Ge1 Ti7 in Pm-3, constrained to the V$_{7}$Ge lattice | PBEsol (remark: without LO-TO splitting) | highest-frequency Γ mode without LO–TO splitting 323 1/cm
Pt1 W1 Zr6 in I4/mmm, constrained to the Nb$_{6}$WPt lattice | HSE06 | density of states within about 0.2 eV of the Fermi energy 0.776 states/eV per atom
WRh5 in P-62m | TM | atomic volume 14.0 A^3/atom
ordered ZnGePSb$_{0.5}$As$_{0.5}$ in P1, under biaxial strain of +1.6% in the (001) plane | MACE-MPA-0+D3(BJ) (machine-learned potential) | atomic volume 22.5 A^3/atom
Cu3 O2 Rb1 in P-3m1 | PBEsol | formation enthalpy -0.71 eV per atom
ordered ZrS$_{0.5}$SeTe$_{0.5}$ in P3m1 | BEEF-vdW | density of states within about 0.2 eV of the Fermi energy 0.246 states/eV per atom
Cd1 S1 Se5 Zn5 in Cm, sheared by +3.6% between the [001] and [010] axes | TASK | theoretical bandgap 2.81 eV
Ni2CuSn in I4/mmm | r²SCAN+rVV10 | atomic volume 12.8 A^3/atom [observed: Ni2CuSn (Fm-3m): volume = 13.05 Å³/atom (diffraction)]
Fe2RuCo3Ga6 in C2/m | PBEsol+DMFT (remark: doubtful: the result may owe much to the strain of another method's geometry) | largest local d moment surviving at long times in the paramagnet 0.831 μ_B | highest instantaneous on-site magnetic moment of the d electrons 1.884 μ_B | quasiparticle mass renormalization 1.906
Fe4Pt5 in I4/mmm | WC | density of states within about 0.2 eV of the Fermi energy 1.047 states/eV per atom | spin polarization ratio near the Fermi energy -51.15 % | maximum site-projected spin moment 2.866 μ_B
Au1 Rh1 Ti1 in C2/c, constrained to the TiRhCu lattice | HSE06 | lowest zone-centre optic mode frequency (negative when imaginary) 79.33 1/cm
Au1 Ca2 O6 Sc1 in Fm-3m | vdW-DF3-opt1 (remark: without LO-TO splitting) | highest-frequency Γ mode without LO–TO splitting 838 1/cm
Rh2 Ta1 in Cmcm | r²SCAN+SOC | density of states within about 0.2 eV of the Fermi energy 0.623 states/eV per atom
K2ScF5 in P4/mmm | r2SCAN | formation enthalpy -3.63 eV per atom
Ca1 Cl6 Na2 Sn1 in R3 | HSE06 | theoretical min. direct gap 4.702 eV
B1 Na1 O4 Ti1 in I-4 | PBEsol | isotropic shear modulus μ (Hill approximation) 33.54 GPa | VRH Young's modulus 84.94 GPa | elastic constant C$_{11}$ 112.4 GPa | elastic constant C$_{12}$ 27.77 GPa | elastic constant C$_{13}$ 39.29 GPa
Cu1 Ir3 in Cmmm, [100] axis strained uniaxially by -1.2% | LDA+SOC | density of states within about 0.2 eV of the Fermi energy 1.362 states/eV per atom | average v$_{F}$ 3.023 10⁵ m/s
Rb2NaInCl4 in P2/m | PET-OMat-S (machine-learned potential) | compression modulus 16 GPa
In1 O2 Ti4 Zn1 in P-6m2, under biaxial strain of -1.2% in the (10-10) plane | PBEsol | atomic volume 13.2 A^3/atom
BaS3 in P-421m, +0.5% biaxial strain in the (001) plane | HSE06 | atomic volume 25.2 A^3/atom [observed: unstrained BaS3 (P21212): volume = 24.16 Å³/atom (diffraction)]
Al1 Mo5 Nb1 Pt1 in Pmm2 | r2SCAN | atomic volume 15.6 A^3/atom
YRhAl5 in P4/mmm | vdW-DF-cx | density of states within about 0.2 eV of the Fermi energy 0.262 states/eV per atom
Nb3W4Mo in P4/mmm | r²SCAN+SOC | density of states within about 0.2 eV of the Fermi energy 0.468 states/eV per atom
Ti1 V2 in Fd-3m | PBEsol+DMFT | theoretical bandgap 0.00 eV